ordered Zr$_{0.5}$Hf$_{0.5}$O$_{2}$ (space group Cmmm) by rev-vdW-DF2 → calculated band gap 3.67 eV
O$_{2}$Sn (space group P3$_{1}$21) by HSE06@PBE → calculated band gap 3.28 eV [experiment: O2Sn (P42/mnm): band gap = 3.6 eV (0 K)]
ordered NbAs$_{0.25}$P$_{0.75}$ (space group Pmm2) by WC → calculated band gap 0.00 eV
h-BN by DFT-LDA → calculated band gap 3.44 eV [experiment: band gap = 6.08 eV (hexagonal layered, two-photon excitation spectroscopy)]
ordered InAs$_{0.25}$Sb$_{0.75}$ (space group P$\bar{4}$m2), P = 3 GPa by LAK → calculated band gap 0.37 eV
HfO$_{4}$Sn (space group P$\bar{4}$m2) by GGA-PBEsol → calculated band gap 1.86 eV
Al$_{3}$AsGa$_{2}$Sb$_{4}$ (space group Imm2) by PBE0 → calculated band gap 1.64 eV
Ta2O5 (space group Cmmm), +1% biaxial strain in the (001) plane by HSE06@PBE → calculated band gap 3.96 eV [experiment: unstrained Ta2O5 (phase not stated): band gap = 3.9 eV]
wurtzite CdSe, +1% [0001] uniaxial strain by HSE06@PBE → calculated band gap 1.41 eV [experiment: unstrained CdSe (P63mc): band gap = 1.7 eV (300 K)]
CuPd$_{2}$Sn (space group P3m1), in the unit cell of Ag$_{2}$CuSn by GGA-PBE → calculated band gap 0.00 eV
Zn2SeS (space group P-4m2) by r2SCAN+rVV10 → calculated band gap 2.16 eV
Cd2ZnS2Se (space group P3m1) by GGA-PBE → calculated band gap 0.61 eV
In4GaP5 (space group Imm2) by DFT-LDA → calculated band gap 0.63 eV [experiment: Ga0.2In0.8P (alloy, F-43m): band gap = 1.54 eV (single crystal, 300 K, direct, absorption)]
oldhamite (CaS), P = 0.5 GPa by PW91 → calculated band gap 2.38 eV [experiment: CaS (Fm-3m) at ambient pressure: band gap = 4.41 eV]
Hf$_{2}$S$_{3}$Se$_{3}$Ti, two-dimensional crystal by SCAN → calculated band gap 0.61 eV
Al$_{2}$NbO$_{8}$Ta (space group Cm), biaxial ε$_{∥}$ = -2%, (001) plane by HSE06@PBE → calculated band gap 5.36 eV
GeSi$_{11}$ (space group Cm), biaxial ε$_{∥}$ = +1.2%, (001) plane by HSE06@PBE → calculated band gap 0.99 eV
ordered Sn$_{0.2}$Si$_{0.8}$ (space group Cm), biaxial ε$_{∥}$ = +1%, (010) plane by HSE06@PBE → calculated band gap 0.76 eV
ClO$_{3}$Rb (space group R3m) by PBE0 → calculated band gap 7.77 eV
GeNi$_{2}$ (space group P6$_{3}$/mmc) by GGA-PBE → calculated band gap 0.00 eV
Ga5As3Sb2 (space group Cm), -2.25% biaxial strain in the (001) plane by GGA-PBE → calculated band gap 0.00 eV [experiment: GaAs0.6Sb0.4 (alloy, F-43m): band gap = 0.95 eV (298 K, E0 transition; flash-evaporated films and bulk samples, optical measurement)]
GeSi3 (space group Pm) by HSE → calculated band gap 1.12 eV
ClSc (space group R$\bar{3}$m), in the unit cell of YCl by rev-vdW-DF2 → calculated band gap 0.00 eV
calcite-type CCdO$_{3}$ by r²SCAN → calculated band gap 3.42 eV